DFT results

Formula	Symmetry	Case	Functional	Calculated band gap [eV]	experiment
Cu₂MnSiSe₄	I4̄2m	-	PBEsol+DMFT	1.4	-
tin(II) iodide	P3m1	-	DD-RSH-CAM	2.6	SnI2 (C2/m): band gap = 2.4 eV
Mg₂Ti₄CN	P3̄m1	-	HSE12s	0.0	-
hcp indium	-	-	mBEEF	0.0	In (phase not stated): band gap = 0 eV (a metal, no gap)
Tl2Ga2AlAs5	R3m	-	DFT-HSE06	0.0	-
Pb₅SSe₂Te₂	R3m	-	HISS	1.0	-
Hf₂Nb₂CN₃	Pmmm	-	DFT-PBEsol	0.0	-
SnPbSi₂CGe₃	Cm	-	DFT-HSE06	0.0	-
In₃Al₃As₅Sb	Cm	-	HISS+SOC	1.4	-
BeSiAs₂	I4̄2d	with the lattice vectors of BeSiP₂	DFT-HSE06	1.3	-
RhPd₅	P4/mmm	-1% biaxial strain parallel to (100)	r²SCAN+D3(BJ)-ATM	0.0	-
chalcostibite copper antimony disulfide	-	uniaxial strain ε = -1.5% along [100]	DFT-PBEsol	0.7	CuSbS2 (Pnma): optical gap = 1.4 eV (taken as an indirect edge, at an unstated temperature, by diffuse reflectance, on a powder)
Cd₃S₂Se	Imm2	-	DFT-HSE06	1.8	-
VReS₃Se	P3m1	-	vdW-DF-cx	0.0	-
MgCdZnTe₃	R3m	-	DFT (LDA)	0.8	-
BaB₂PbO₆	R3̄	+1% biaxial strain parallel to (101̄0)	DFT-r2SCAN	2.4	-
GaAl₅N₆	P3m1	uniaxial strain ε = -3% along [0001]	TASK	4.2	-
Zr₂PtNiGe₂	R3m	-	DFT-PBEsol	0.9	-
Ba₂CuNiO₄	C2/m	-	TASK	0.9	-
Sc₂AlGaN₄	C2/m	+1.2% biaxial strain parallel to (001)	DFT-HSE06	2.3	-
Ga₄TeS₃	P3m1	-1.5% biaxial strain parallel to (0001)	r²SCAN+rVV10	0.4	-
Al₄PAs₃	Pmm2	-4.5% axial strain along [001] at fixed cross-section	evGW@r²SCAN	1.9	-
Pb2OFBr	Cmme	-	DFT (LDA)	2.2	-
SrNb₂Si₂C	P4/mmm	-	DFT-HSE06	0.0	-